Calculated properties

With HSE06+D3, we obtain for 3R-indium monoselenide a cell volume per atom of 30 Å³ per atom.
With rVV10, we obtain for CH4N2Te (P21212) (under an applied pressure of 0.5 GPa) a computed lowest direct band-gap energy E_dir of 1.610 eV.
Calculations on Ba3Co (Cmmm) with r2SCAN+rVV10 yield a N(E) within ~0.2 eV of EF of 0.929 states/eV per atom and an average vF of 2.769 10⁵ m/s.
Calculations on calcium titanium sulfide (CaTiS3) (Pm-3m) with LDA yield a cell volume per atom of 20 Å³ per atom.
With PBEsol, we obtain for SrSnO3 (Imma) (+3.6% uniaxial strain along [010]) a strain energy Es of 10.19 meV/atom and a σ (uniaxial, tension positive) of 6.752 GPa.
With WC, we obtain for anatase TiO2 (I41/amd) (-3% biaxial strain in the (001) plane, other dimensions held) a strain energy Es of 37.55 meV/atom and an average in-plane stress (tensile positive) of -18.26 GPa.
With PBEsol, we obtain for TaNb2W4Cu (R-3m) an elastic constant C33 of 413.1 GPa, an elastic constant C44 of 73.10 GPa, an isotropic Poisson ratio (VRH) of 0.340, an isotropic aggregate VP of 4.900 km/s, a polycrystalline shear wave velocity of 2.414 km/s and an elastic Debye temperature θD of 321.0 K.
Calculations on CdIn4P4S (R3m) (+1% (0001) biaxial strain) with r2SCAN yield a cell volume per atom of 26 Å³ per atom.
With PET-OMat-S (machine-learned potential), we obtain for Ca2H3Br (P-3m1) (+1.6% strain applied along the [0001] axis) a cell volume per atom of 15 Å³ per atom.
Calculations on AlSe2 (P-3m1) with HSE06+D3(BJ) yield a computed VBM–CBM gap of 0.0 eV.
Calculations on Ru (Im-3m) with RPA@r2SCAN yield a total energy with respect to the face-centered cubic phase of 447.6 meV/atom.
Calculations on RhCuAl4 (C2/m) with r2SCAN yield a theoretical density of 5.414 g/cm³, an average distance from each atom to its closest neighbor of 2.612 Å, a cell parameter a of 8.570 Å, a lattice parameter b of 3.571 Å, a unit cell dimension c of 5.852 Å and a β (conventional cell) of 110.0 degrees.
With r2SCAN, we obtain for Rb2MnI6 (Fm-3m) a computed VBM–CBM gap of 0.0 eV.
Calculations on La3Rh4Ge4 (Immm) (+3% (001) biaxial strain) with r2SCAN yield a cell volume per atom of 21 Å³ per atom.
With r2SCAN+D3(BJ), we obtain for C9H5N (P-1) (-0.75% (001) biaxial strain) a cell volume per atom of 11 Å³ per atom. Measurements on unstrained C9H5N (P-1) find a volume of 11.57 Å³/atom (173 K, diffraction).
With r2SCAN, we obtain for La2Ir3CuGa4 (P-4m2) a formation enthalpy of -0.7 eV per atom.
Calculations on molybdenum disulphide (MoS2) (P-6m2) (under an applied pressure of 2 GPa) with rev-vdW-DF2 yield a conduction-band effective mass of 0.59 m_e. In the lab, MoS2 (P63/mmc) shows an electron mass of 0.85 m_e (approximate, electron-doped surface layer, density of order 1e13 cm-2, ARPES).
With HSE06, we obtain for Fe3Co4Ni3 (P3m1) a N(E) within ~0.2 eV of EF of 0.478 states/eV per atom, a spin polarization near EF of -55.87 % and a maximum spin magnetic moment on a single atom of 3.059 Bohr magnetons.
Calculations on HgBr2 (Cmc21) with GW (G0W0 from PBE) yield a computed VBM–CBM gap of 3.8 eV. Experimentally, HgBr2 (Cmc21) has a band gap of 3.5 eV.
With PBEsol+DMFT, we obtain for La2OsRhSi4 (Amm2) (-2% strain applied along the [100] axis) a max. long-lived d moment (PM state) of 0.028 Bohr magnetons, a max. d-shell μ_inst of 1.170 Bohr magnetons and a mass enhancement m*/m of 1.009.
Calculations on MnNi5Al (P4/mmm) with PBEsol (remark: not the ground state) yield a formation enthalpy of -0.1 eV per atom.
With PET-MAD-S 1.6+D3(BJ) (machine-learned potential), we obtain for AsS2 (C2) a cell volume per atom of 24 Å³ per atom.
Calculations on CsInSe (P4/nmm) with SCAN yield a strong optical absorption onset E_onset at 10 μm⁻¹ of 2.237 eV, a reflectance (589 nm) of 27.21 %, a real refractive index (589 nm) of 3.112, an imaginary part of the refractive index at 589 nm of 0.439, a real refractive index (193 nm) of 1.161 and an imaginary part of the refractive index at 193 nm of 1.062.
Calculations on Pt2NiCuAl6 (Amm2) with PET-OMat-S (machine-learned potential) yield a cell volume per atom of 14 Å³ per atom.